DD-RSH-CAM run on triclinic AgFeCl3I [P1] finished: largest local magnetic moment (spin contribution) = 4.265 Bohr magnetons
HSE06 run on neptunyl fluoride, isolated sheet finished: largest local magnetic moment (spin contribution) = 1.121 Bohr magnetons
r²SCAN run on hexagonal CeCuSi [P63/mmc] finished: largest local magnetic moment (spin contribution) = 0.571 Bohr magnetons; vs expt.: ordered moment = 1.25 μB (polycrystal, for Ce, 2.5 K, neutron powder diffraction)
HSE06 run on trigonal MnSeS [P-3m1], superlattice, 2/2 stacking finished: largest local magnetic moment (spin contribution) = 3.626 Bohr magnetons
r²SCAN+rVV10 run on orthorhombic BaSrCuO3 [Pmmm], superlattice, 1/1 stacking (remark: doubtful) finished: largest local magnetic moment (spin contribution) = 0.151 Bohr magnetons
HSE06 run on trigonal Ti3Mn3O [P31m], superlattice, 1/1 stacking (remark: doubtful) finished: largest local magnetic moment (spin contribution) = 3.828 Bohr magnetons
HSE06 run on Fe2CoPt2Ni [P4mm] finished: largest local magnetic moment (spin contribution) = 3.419 Bohr magnetons
HSE06 run on MnCdSe2 [P-3m1], 3 + 3 superlattice (remark: not the ground state) finished: largest local magnetic moment (spin contribution) = 4.479 Bohr magnetons
LDA run on tetragonal Rb2MnBr2Cl2 [I4/mmm], superlattice, 1/1 stacking (remark: not the ground state) finished: largest local magnetic moment (spin contribution) = 4.279 Bohr magnetons, magnetocrystalline anisotropy energy (MAE, easy axis positive) = -0.082 meV/atom, magnetocrystalline anisotropy energy per unit volume (positive values favor an easy axis) = -0.434 MJ/m³, μ_orb of the most magnetic element = 0.002 Bohr magnetons, Hill shear modulus = 8.56 GPa, Young's modulus (Voigt–Reuss–Hill average) = 23.43 GPa
PBEsol run on cubic Mn2CoAl [F-43m] (remark: doubtful) finished: largest local magnetic moment (spin contribution) = 2.420 Bohr magnetons
r²SCAN run on monoclinic KGdSeS [P2/m] finished: largest local magnetic moment (spin contribution) = 6.769 Bohr magnetons
HSE06 run on tetragonal MoBO4 [I-4] finished: largest local magnetic moment (spin contribution) = 0.822 Bohr magnetons